Calculations on B₂Ru₂Y (I4/mmm, no. 139) with GGA-PBEsol yield a mass per unit volume of 7.269 g/cm³, an average nearest-neighbor distance of 2.280 Å, a unit-cell parameter a of 3.941 Å, a lattice constant c of 9.195 Å and an average of the 18 shortest interatomic distances from the Y site of 3.105 Å. With r²SCAN, we obtain for S₆SbScZn₂ (R3, no. 146) (remark: doubtful) a direction-averaged optical dielectric constant of 10.44 and a n∞ (orientational average) of 3.231. With TPSS, we obtain for I₃Li₆N (P-3m1, no. 164) a theoretical band-gap energy of 2.15 eV. With MS-B86bl, we obtain for Cu₅Mn (Cmmm, no. 65) (remark: doubtful: it includes the strain energy of another functional's geometry) an E_form of 0.00 eV atom⁻¹. With SevenNet-0 (machine-learned potential), we obtain for SrMgAu2Al2 (P-3m1) a G_Hill of 16.92 GPa, a VRH Young's modulus of 46.45 GPa, a C11 of 106.5 GPa, a C12 of 69.39 GPa, a C13 of 38.28 GPa and a C33 of 70.27 GPa. Calculations on β-germanium(IV) nitride (P6₃/m, no. 176) ([1-100], [11-20] shear strain component = +3.6%) with r²SCAN (remark: without LO-TO splitting) yield a highest-frequency Γ mode without LO–TO splitting of 917 cm^-1. In the lab, unstrained Ge3N4 (Fd-3m) shows a highest zone-centre phonon of 854 cm⁻¹ (polycrystal, Raman). With GGA-PBEsol, we obtain for Mn2RuC6N6 (P-31m) (remark: not the ground state) a magnetic moment per atom of 0.67 μB/atom. Calculations on SiF3 (Fm-3m) with r²SCAN (remark: without LO-TO splitting) yield a highest-frequency Γ mode without LO–TO splitting of 677 cm^-1. Calculations on Pt3Cu5 (R-3m) with GGA-PBEsol yield a theoretical band-gap energy of 0.00 eV. Calculations on CoIr₂V₃ (C2/m, no. 12) with GGA-PBEsol yield a polycrystalline transverse sound velocity of 2.913 km/s and a θD from elastic constants of 415.8 K. Calculations on Ti2TaVC2 (Cm) with AM05 yield an atomic volume of 12.5 Å3/atom. Calculations on AuMoNiTi (P4mm, no. 99) with r2SCAN-L yield an average DOS within approximately ±0.2 eV of the Fermi level of 1.264 states/eV per atom and an average vF of 1.779 10⁵ m/s. With GGA-PBEsol, we obtain for SnHfSi2O8 (P2/m) an E_form of -2.55 eV atom⁻¹. With GGA-PBEsol, we obtain for CN₂Si (Pmn2₁, no. 31) a static εr of 8.4. With AM05, we obtain for CuMoZn (P4mm, no. 99) an atomic volume of 13.4 Å3/atom. With HSE, we obtain for D1a Ni₄W an atomic volume of 11.3 Å3/atom. In experiments on it, the volume is 11.67 Å³/atom (diffraction). Calculations on Au₄Pt (I4/m, no. 87) ((100) plane strained biaxially by -1.5%) with r²SCAN yield an average DOS within approximately ±0.2 eV of the Fermi level of 0.306 states/eV per atom, a strain energy of 2.681 meV/atom and a mean biaxial stress (tension positive) of -1.771 GPa. Calculations on In4GaAsSb4 (Imm2) (at 4.5 GPa) with PBE0 yield a theoretical band-gap energy of 1.17 eV. Calculations on cubic CsPbCl3 (Pm-3m) with r²SCAN (remark: without LO-TO splitting) yield a highest-frequency Γ mode without LO–TO splitting of 124 cm^-1. With r2SCAN+SOC, we obtain for Pt₅Ta (Cmmm, no. 65) (under 4 GPa) an average DOS within approximately ±0.2 eV of the Fermi level of 0.676 states/eV per atom. With r²SCAN, we obtain for I₄InNaRb₂ (P2/m, no. 10) ((100) plane strained biaxially by +0.75%) an atomic volume of 44.7 Å3/atom. With AM05, we obtain for cadmium gallate spinel a theoretical Eg^dir of 1.772 eV. As measured, it has a band gap of 3.5 eV (powder, diffuse reflectance). With r²SCAN, we obtain for tantalum monocarbide (P-62m, no. 189) a lowest zone-center optical phonon frequency (negative if imaginary) of 95.37 cm^-1. With GGA-PBEsol, we obtain for AsCa₂Cs₂Sb (P4mm, no. 99) a lowest zone-center optical phonon frequency (negative if imaginary) of 38.07 cm^-1, a direction-averaged optical dielectric constant of 6.399, a direction-averaged lattice contribution to the thermal conductivity at room temperature of 1.080 W/(m·K), a κph(300 K) perpendicular to the c axis of 1.359 W/(m·K), a lattice thermal conductivity κL along c at room temperature of 0.524 W/(m·K) and a directionally averaged lattice thermal conductivity at room temperature without isotope scattering of 1.093 W/(m·K). With SevenNet-l3i5 (machine-learned potential), we obtain for Cl₅FKNa₂Pd (Cm, no. 8) an atomic volume of 25.8 Å3/atom. Calculations on CdHgSe₄Zn₂ (P-42m, no. 111) with SOGGA yield a lowest zone-center optical phonon frequency (negative if imaginary) of 28.68 cm^-1. Calculations on As₂CaMg₄P₂Sr (Cm, no. 8) with HSE (remark: doubtful: it includes the strain energy of another functional's geometry) yield an enthalpy of mixing ΔH_mix from the P3m1 end members CaMg₂PAs and SrMg₂PAs of 5.030 meV/atom. With HSE06+BSE, we obtain for GaGeO₃ (P-31m, no. 162) (under uniaxial strain of -1.2% in the [11-20] direction) a refractive index at 589 nm including excitonic effects of 1.967. Calculations on CsZnI3 (Cmc21) with r2SCAN+D3(BJ)-ATM (remark: doubtful: it includes the strain energy of another functional's geometry) yield an E_form of -1.38 eV atom⁻¹. Calculations on K₃NaS₂ (P-4m2, no. 115) with MACE-MPA-0 (machine-learned potential) yield a bulk modulus of 17 GPa. Calculations on PdRuSc₂ (P4/mmm, no. 123) with optB88-vdW yield an E_form of -0.87 eV atom⁻¹. With SevenNet-0 (machine-learned potential), we obtain for CRu₂YZn₂ (P4/mmm, no. 123) a bulk modulus of 146 GPa.